At the DFT-PBE level, YCo4Ni (P-6m2) (+4.5% shear strain between [11-20] and [0001]) shows a nearest-neighbor distance averaged over all atoms of 2.464 Å, a min. Y–1NN distance of 2.825 Å and a distance from yttrium to the furthest atom in its first coordination sphere of 3.219 Å. According to PBE+D3(BJ), hexagonal ScVSe2Te2 (P-6m2) has an enthalpy of formation of -0.70 eV atom⁻¹. According to DFT-PBEsol, Ni2MnIn (Fm-3m) has a net magnetization of 1.07 Bohr magnetons per atom. When it is measured, the saturation moment per atom is 1.1 μB. At the DFT-r2SCAN level, vacancy-ordered double perovskite Cs2SnBr6 shows an enthalpy of formation of -1.57 eV atom⁻¹. According to PBE+D3(BJ), monoclinic AgInCl4 (C2/m) has an electron effective mass m* of 0.48 mₑ. According to DFT-r2SCAN, a sheet of MoSeTe has an E_vac − E_CBM of 3.89 eV. According to DFT-PBEsol, orthorhombic VHf2NbO8 (Cmm2) (remark: doubtful) has a mean density of states in a window of roughly ±0.4 eV centred on EF of 0.313 states/eV per atom and a spin polarization near EF of 94.66 %. According to DFT-PBE, Au (Fm-3m) has a volume per atom of 17.9 Å³/atom. Experiment gives Au (Fm-3m) a volume of 16.96 Å³/atom (diffraction). At the MACE-MPA-0 (machine-learned potential) level, tetragonal WTeO6 (P4/mmm) shows an elastic stiffness constant C44 of 65.55 GPa. At the DFT-PBEsol level, Ca2BiCl (P3m1) (remark: without LO-TO splitting) shows a maximum zone-center phonon frequency (no LO-TO splitting) of 234 cm-1. At the SevenNet-l3i5 (machine-learned potential) level, tetragonal SrCaTi2O6 (P4/mmm) shows a volume per atom of 12.0 Å³/atom. At the PET-OMat-S (machine-learned potential) level, RhCu (P63/mmc) shows a volume per atom of 13.2 Å³/atom. At the DFT-PBEsol level, tetragonal Sr2HfNbO6 (P4/mmm) shows an enthalpy of formation of -3.19 eV atom⁻¹. At the r2SCAN+D3(BJ) level, wurtzite CdTe (P63mc) (+2% biaxial strain in the (11-20) plane) shows a calculated Eg of 1.09 eV. Measurements on CdTe (P63mc) find a band gap of 1.47 eV (film, UV-Vis absorption). At the rSCAN level, cotunnite HfO2 shows an electron effective mass m* of 0.89 mₑ. According to vdW-DF2, rhombohedral CdZrO3 (R3c) has an electron effective mass m* of 0.42 mₑ.